DFT results

Task: estimate the PBEsol result for Hf2ZrTiO8 (Pm) (+3% uniaxial strain along [001]).
Answer: volume 19.7 Å^3/atom

Task: estimate the r2SCAN result for CeNiAlSi3 (Cmcm).
Answer: electronic DOS in a window of about ±0.4 eV centered on the Fermi energy 0.697 states/eV per atom

Q: What does MACE-MPA-0 (machine-learned potential) give for InFeRh4Al2 (P4/mmm) (remark: not the ground state; without LO-TO splitting)?
A: The top zone-centre optical mode is 299 cm⁻¹.

Task: estimate the HSE06 result for Bi2InS4I (C2/m).
Answer: calculated band gap 2.26 eV

Q: What does r2SCAN give for calcium ferrite-type CaAl2O4 (Pnma) (+3% biaxial strain in the (001) plane)?
A: The volume is 9.8 Å^3/atom.
Experimentally, unstrained CaAl2O4 (P21/c) has a volume of 12.76 Å³/atom (diffraction).

Task: estimate the AM05 result for Ag2Te2Se (C2/m).
Answer: electronic DOS in a window of about ±0.2 eV centered on the Fermi energy 0.550 states/eV per atom

Q: What does HSE06 give for gamma-TeO2 (+6.75% shear strain between [010] and [100])?
A: The mean nearest-neighbour (NN) spacing is 1.862 Å, the d_min(Te–first shell) is 1.848 Å and the maximum distance from Te to its first-shell neighbors is 2.151 Å.

Task: estimate the LDA result for HCdOF (Pmn21).
Answer: calculated band gap 1.74 eV

Q: What does r2SCAN give for Ba2InGaO5 (Cm) (-0.5% biaxial strain in the (001) plane)?
A: The volume is 16.1 Å^3/atom.

Task: estimate the HISS result for D022 VPt3.
Answer: electronic DOS in a window of about ±0.2 eV centered on the Fermi energy 0.505 states/eV per atom, degree of spin polarisation around EF 54.27 % and largest local magnetic moment (spin contribution) 2.011 Bohr magnetons
As measured, VPt3 (phase not stated) has an ordered moment of 1 μB (for V, 1.7 K, atomically ordered).

Task: estimate the r2SCAN result for YSc2Al2N5 (C2/m) (+0.5% biaxial strain in the (001) plane).
Answer: calculated smallest valence-to-conduction band gap at the same k-point 1.596 eV

Q: What does r2SCAN give for CsMg2Cu2As3 (Pmmm) (at 1 GPa)?
A: The maximum distance from Mg to its first-shell neighbors is 2.924 Å and the volume strain εV is -2.549 %.

Task: estimate the LDA result for Ru2NiGa2 (I4mm) (on the lattice of Ru2NiAl2).
Answer: electronic DOS in a window of about ±0.2 eV centered on the Fermi energy 1.289 states/eV per atom

Q: What does HSE06 give for GdOCl (P4/nmm)?
A: The largest local magnetic moment (spin contribution) is 6.848 Bohr magnetons.

Task: estimate the PET-OMAD-S+D3(BJ) (machine-learned potential) result for La2SnBr2 (R-3m).
Answer: formation energy from the elements -1.45 eV atom⁻¹

Task: estimate the HSE12s result for Ga3N2P (R32) (remark: doubtful).
Answer: hole eff. mass (directional harmonic avg.) 1.910 mₑ

Q: What does r2SCAN give for InAl4As4Sb (I-4m2) (+0.8% biaxial strain in the (001) plane)?
A: The average electron effective mass is 0.14 mₑ.

Task: estimate the PET-MAD-S 1.6 (machine-learned potential) result for TaTiNb4Ge4 (P4/m).
Answer: volume 16.5 Å^3/atom

Task: estimate the PBEsol result for La2Fe17 (R-3m) (+2% biaxial strain in the (0001) plane, other dimensions held).
Answer: mean nearest-neighbour (NN) spacing 2.467 Å, d_min(Fe–first shell) 2.348 Å and maximum distance from Fe to its first-shell neighbors 2.682 Å

Task: estimate the SevenNet-0 (machine-learned potential) result for Cu2Ge (Fm-3m).
Answer: volume 15.2 Å^3/atom

Task: estimate the N12 result for Al4As3Sb (R3m) (+2% uniaxial strain along [0001]).
Answer: average electron effective mass 0.33 mₑ

Q: What does WC give for Ca6HfS8 (Fm-3m) (+1.5% uniaxial strain along [111])?
A: The average electron effective mass is 0.53 mₑ.

Task: estimate the MS-B86bl result for ZnTe (F-43m) (+1.2% shear strain between [110] and [001]).
Answer: calculated smallest valence-to-conduction band gap at the same k-point 1.315 eV
As measured, unstrained ZnTe (F-43m) has a band gap of 2.26 eV (bulk).

Task: estimate the r2SCAN result for Co2Pd6Ni (Fmmm).
Answer: density ρ 10.89 g/cc, mean nearest-neighbour (NN) spacing 2.610 Å, unit-cell parameter a 3.836 Å, b-axis length 11.23 Å, unit-cell edge length c 11.53 Å and ⟨d⟩ from the Pd site to its 12 NNs 2.718 Å

Q: What does r2SCAN give for RbInS2 (R-3m)?
A: The formation energy from the elements is -1.10 eV atom⁻¹.

Q: What does r²SCAN+rVV10 give for Bi2GaSbTe6 (Cm)?
A: The density ρ is 6.835 g/cc, the mean nearest-neighbour (NN) spacing is 2.880 Å, the unit-cell parameter a is 14.93 Å, the b-axis length is 8.411 Å, the unit-cell edge length c is 11.81 Å and the ∠(a, c) of the conventional cell is 115.8 deg.

Task: estimate the PBEsol result for orthorhombic CrB.
Answer: volume 8.1 Å^3/atom
In the lab, it shows a volume of 8.50 Å³/atom (diffraction).

Task: estimate the MVS result for Ti2Si2O7 (C2/m) (on the lattice of Sc2Si2O7).
Answer: magnetic moment per atom 0.18 μB per atom

Task: estimate the LDA result for L12 TiAl3 (-3% uniaxial strain along [110]).
Answer: volume 14.7 Å^3/atom

Q: What does r²SCAN+SOC give for Zr5Sn2C3 (R-3m)?
A: The calculated band gap is 0.00 eV.

Task: estimate the N12 result for CdSn3S3Te (R3m) (on the lattice of CdZn3S3Te).
Answer: electronic DOS in a window of about ±0.2 eV centered on the Fermi energy 0.521 states/eV per atom

Task: estimate the PBEsol result for Au4Ag2Cd3 (C2/m) (-2.4% biaxial strain in the (010) plane).
Answer: volume 17.8 Å^3/atom